rVV10 predicts that Bi2H2ClI3 (P3m1) has a lowest optical phonon at the zone centre (negative if imaginary) of -139.3 cm⁻¹.
HISS predicts that ZnRa<sub>2</sub>SO<sub>6</sub> (Fm-3m, No. 225) (remark: doubtful) has a calculated smallest direct gap of 2.320 eV.
GGA-PBEsol gives Na2LiS3 (Cm) a hole mass (harmonic mean over directions) of 1.615 m_e, a shear modulus (Hill average) of 9.48 GPa, a Young's modulus (Hill average) of 24.81 GPa, a Poisson's ratio (Hill average) of 0.309 and a longitudinal speed of sound in a polycrystal of 4.226 km/s.
AK13 predicts that 6H-cadmium iodide (P3m1, No. 156) has a calculated smallest direct gap of 3.350 eV. As measured, CdI2 (P63mc) has a smallest direct gap of 3.8 eV (at an unstated temperature, by optical reflectivity, on a single crystal).